DFT results

Crystal, Symmetry, Case, Method, Remark, Result, measured
FeCoS₂, Imm2, -, DFT-PBEsol, -, atomic volume 12 Å^3/atom, -
InGa₂As₂Sb, Imm2, -, PET-OMat-S (machine-learned potential), -, θD from the mean sound velocity 252.2 K, -
TlMnZrF₇, Cmcm, -, DFT-r2SCAN, -, net spin moment 0.5 μ_B/atom, -
BaZnSe2, P3m1, at 0.5 GPa, DFT-PBE, -, unit-cell parameter a 4.450 Å; length of lattice vector c 7.930 Å; ρ_calc 4.404 g cm⁻³; avg. NN distance rNN 2.642 Å; shortest Ba–X distance (X in the first shell) 3.011 Å; longest Ba–neighbour distance in the first coordination sphere 3.216 Å, -
WTaCN, Pm, under biaxial strain of +3% in the (001) plane, SevenNet-0 (machine-learned potential), -, energy difference ΔE with respect to the unstrained lattice 24.80 meV/atom; average in-plane stress (tensile positive) 8.307 GPa, -
Ba2SrTi3O9, P4/mmm, +1% uniaxial strain along [001], MACE-MPA-0 (machine-learned potential), -, atomic volume 13 Å^3/atom, -
CdHgZn₂S₄, P3m1, under biaxial strain of +2% in the (0001) plane, DFT-r2SCAN, -, conduction-band effective mass 0.14 mₑ, -
TiYO₃, P3m1, under 5 GPa pressure, DFT-PBE, -, net spin moment 0.2 μ_B/atom, "TiYO3 (phase not stated) at ambient pressure: saturation moment per atom = 0.168 μB (4.2 K, b and c are easy axes, magnetization)"
MgAl₂, Cmcm, -, DFT-PBE, -, mean density of states in a window of roughly ±0.4 eV centred on EF 0.411 states/eV per atom; E − E(I4/mmm ordering) -2.382 meV/atom, -
Ta₂NbSi₆, C222, -, DFT-r2SCAN, -, mean density of states in a window of roughly ±0.2 eV centred on EF 0.334 states/eV per atom, -
Sn₅Ge₃, Cm, "uniaxial strain ∥ [010]: +3%, transverse dimensions constant", DFT-r2SCAN, -, avg. NN distance rNN 2.661 Å; shortest Sn–X distance (X in the first shell) 2.662 Å; longest Sn–neighbour distance in the first coordination sphere 2.859 Å, -
lanthanum scandium oxide (LaScO₃), P-3m1, -, DFT-HSE06, -, computed band gap 4.6 eV, LaScO3 (Pnma): band gap = 6.0 eV (onset of optical conductivity)
InSe, -, sheet, DFT-HSE06, -, computed direct band gap 2.644 eV, -
Ca₂H₂ClBr, P4mm, under biaxial strain of -2% in the (001) plane, PBE+D3(BJ), -, lowest optical phonon frequency at Γ (imaginary shown as negative) 104.1 cm-1; average ε∞ 3.931, -
InGaN₂, P3m1, -1.5% uniaxial deformation along [1-100], DFT-PBE, -, energy difference ΔE with respect to the unstrained lattice 1.849 meV/atom; stress along the uniaxial loading direction (positive for tension) -2.775 GPa, -
YScIn₂N₄, R-3m, -, DFT-r2SCAN, -, static dielectric constant κ 42, -
Gd₂Tl₂SbBi₃, P6/mmm, -, PBE+U, -, maximum local spin moment 6.950 μ_B, -
LaTaP₂Cl₂, R-3m, -, DFT-PBE, -, atomic volume 23 Å^3/atom, -
B1 hafnium(IV) carbide, -, under biaxial strain of -3% in the (001) plane, DFT-PBE, without LO-TO splitting, highest phonon wavenumber at q = 0 (without LO–TO splitting) 516 cm-1, -
TaCoSi₂, Pmmm, -, DFT-PBEsol, -, enthalpy of formation -0.3 eV/atom, -
Ga₂AsBi, P-4m2, under biaxial strain of -1.5% in the (110) plane, SevenNet-0 (machine-learned potential), without LO-TO splitting, highest phonon wavenumber at q = 0 (without LO–TO splitting) 195 cm-1, -
GaAlAsSb, P3m1, under 0.5 GPa pressure, DFT-PBEsol, -, atomic volume 25 Å^3/atom, -
2H-tantalum disulphide, P6₃/mmc, -, PBE+D3(BJ), -, mean density of states in a window of roughly ±0.2 eV centred on EF 0.739 states/eV per atom; direction-averaged ωp 3.169 eV; free-carrier plasma energy in the ab plane 3.738 eV; Drude plasma energy ħω_p along the c axis 1.474 eV; direction-averaged ρλ 15.49 10⁻¹⁶ Ω m²; ab-plane ρ × λ 11.09 10⁻¹⁶ Ω m², "plasma energy = 2.98 eV (roughly, in the basal plane, from the integrated optical conductivity, on a single crystal), plasma energy = 2.98 eV (single crystal, in the basal plane, in-plane reflectivity)"
Sn₄GeSi₃, R3m, -, DFT-PBEsol, -, computed band gap 0.0 eV, -
wurtzite GaSb, P63mc, on the lattice of AlSb, AM05, -, B0 47 GPa, "unstrained GaSb (4-coordinated, F-43m): bulk modulus = 56.1 GPa"
Ba₂SnTiO₆, P4/mmm, under biaxial strain of -2% in the (001) plane, DFT-PBE, -, strain perpendicular to the (001) plane 1.450 %, -
In₂AlN₃, Imm2, -2.4% uniaxial deformation along [001], DFT-PBEsol, without LO-TO splitting, highest phonon wavenumber at q = 0 (without LO–TO splitting) 674 cm-1, -
TaSbO₅, I4mm, -, DFT-r2SCAN, -, atomic volume 18 Å^3/atom, -
Al₂AsSb, P-4m2, ordered P222 structure, SevenNet-0 (machine-learned potential), -, E − E(P-4m2 ordering) 0.000 meV/atom, -
HgZnTe₂, P-4m2, -, PET-OMat-S+D3(BJ) (machine-learned potential), -, enthalpy of formation -0.2 eV/atom, -
Hf₃S₄Se₂, -, "freestanding sheet, biaxial in-plane strain ε = -1.5%", DFT-r2SCAN, -, ionization potential 6.1 eV, -
VSnTe₄, P3m1, ferromagnetic (10-10) planes stacked antiferromagnetically, PBE+D3(BJ), -, ρ_calc 6.818 g cm⁻³; avg. NN distance rNN 2.830 Å, -